crystal  symmetry  method  remark  result  expt.
SnCs3PS7  #2  HSE06  -  calculated band-gap energy 3.2 eV  -
Sn2Ga2In5  #12  r2SCAN  -  plasma frequency 5.56 eV; Fermi-surface rms average of vF 9.30 ×10⁵ m/s; ρλ 15.7 ×10⁻¹⁶ Ω m²; lowest Drude plasma frequency 4.92 eV; max. plasma freq. 6.13 eV; resistivity–mean free path product along the best axis 13.3 ×10⁻¹⁶ Ω m²  -
Sn2PaIn3Te6  #12  r2SCAN+rVV10  -  Sn 5s orbital occupancy per atom 1.9; mean energy of the filled tin 5s states measured from the valence band edge -6.14 eV; Sn 5p orbital occupancy per atom 1.9; Te 5s orbital occupancy per atom 1.7; mean energy of the filled tellurium 5s states measured from the valence band edge -11.28 eV; Te 5p orbital occupancy per atom 4.2  -
ScBa2Sb2  #72  r2SCAN+rVV10  -  Ba 5p orbital occupancy per atom 6.0; centroid of the occupied Ba 5p PDOS (EF = 0) -14.64 eV; Sc 3d orbital occupancy per atom 1.9; centroid of the occupied Sc 3d PDOS (EF = 0) -1.85 eV; Sb 5s orbital occupancy per atom 1.7; centroid of the occupied Sb 5s PDOS (EF = 0) -9.35 eV  -
In2Ba10N3  #12  r2SCAN+rVV10  -  atomic volume 35 A^3/atom  -
Ga2AuRhCa  #129  r2SCAN  -  CIELAB lightness L* 83; colour parameter a* 0.00; CIELAB b* (+ yellow, − blue) 3; C* (CIELAB color) 3  -
Pd4MgBa2Sb3  #115  r2SCAN  -  Ba 5p orbital occupancy per atom 6.0; centroid of the occupied Ba 5p PDOS (EF = 0) -13.47 eV; Pd 4d orbital occupancy per atom 9.5; centroid of the occupied Pd 4d PDOS (EF = 0) -3.09 eV; Sb 5s orbital occupancy per atom 1.7; centroid of the occupied Sb 5s PDOS (EF = 0) -9.64 eV  -
anti-K2NiF4-type Sr4P2O  -  r2SCAN+rVV10  -  calculated minimum direct band gap 1.59 eV  -
CuPtScY  #38  r2SCAN  -  energy width ΔE of the hyperbolic window 0.00 eV; absorptive part ε2 of the interband dielectric function averaged from 800 to 2500 nm 44  -
Rb2CdCrCl6  I4/mmm  r2SCAN+U+rVV10  -  atomic volume 26 A^3/atom  -
Li3DyBi2S6  C2/m  HSE06  4f levels left out  calculated minimum direct band gap 2.89 eV  -
CsICl2  #166  r2SCAN+rVV10  -  B/G 1.82; longitudinal sound velocity vL 2.61 km s⁻¹; transverse elastic wave velocity vt 1.47 km s⁻¹; mean acoustic wave velocity 1.64 km s⁻¹; Debye temperature 150 K; minimum lattice thermal conductivity 0.29 W/(m·K)  -
C22H16Cl2CuN8O8  P-1  r2SCAN+rVV10  -  valence-band hole effective mass at an angle of 5° to the reciprocal axis a* 25 m₀  -
Al3Ba4Ge  #25  r2SCAN  -  plasma frequency 0.79 eV; Fermi-surface rms average of vF 1.69 ×10⁵ m/s; ρλ 151 ×10⁻¹⁶ Ω m²; lowest Drude plasma frequency 0.64 eV; max. plasma freq. 1.02 eV; resistivity–mean free path product along the best axis 107 ×10⁻¹⁶ Ω m²  -
RhNiCa2N2  #47  r2SCAN  -  CIELAB lightness L* 71; colour parameter a* 5; CIELAB b* (+ yellow, − blue) 5; C* (CIELAB color) 7  -
YAg2Al  Fm-3m  r2SCAN  -  CIELAB lightness L* 79; colour parameter a* -5; CIELAB b* (+ yellow, − blue) 4; C* (CIELAB color) 6  -
ordered Ba0.5Sr0.5Ag5  #47  r2SCAN  -  Ba 5d partial density of states at the Fermi level per eV per Ba atom 0.86; Sr 4d partial density of states at the Fermi level per eV per Sr atom 0.61; Ag 4d partial density of states at the Fermi level per eV per Ag atom 0.050  -
MoLa2O6  #14  r2SCAN  -  atomic volume 15 A^3/atom  MoLa2O6 (I-42m): volume 14.85 Å³/atom (diffraction)
Zn3AgLa2Ge4  #115  r2SCAN  -  mean atoms-in-molecules (AIM) charge on La 1.55 e; mean atoms-in-molecules (AIM) charge on Ag -0.35 e; mean atoms-in-molecules (AIM) charge on Zn 0.07 e; mean atoms-in-molecules (AIM) charge on Ge -0.74 e  -
Cu2BaCs2F7  #139  r2SCAN+U  -  E_hull 57 meV atom⁻¹; ρ_calc 5.37 g/cm^3  -
Rh5NiCr2  #139  r2SCAN  -  volume magnetization μ0M 0.28 T; spin polarisation at the Fermi level 23 %  -
Mg8RuIn2  Immm  r2SCAN  -  plasma frequency 4.50 eV; Fermi-surface rms average of vF 6.56 ×10⁵ m/s; ρλ 17.0 ×10⁻¹⁶ Ω m²; lowest Drude plasma frequency 4.04 eV; max. plasma freq. 4.81 eV; resistivity–mean free path product along the best axis 14.6 ×10⁻¹⁶ Ω m²  -
Ba2Pd  Pnnm  r2SCAN  -  Ba 5p orbital occupancy per atom 6.0; centroid of the occupied Ba 5p PDOS (EF = 0) -14.25 eV; Pd 4d orbital occupancy per atom 9.7; centroid of the occupied Pd 4d PDOS (EF = 0) -2.84 eV  -
Rh3LaSb  #63  r2SCAN  -  ρλ along the worst axis 29.0 ×10⁻¹⁶ Ω m²  -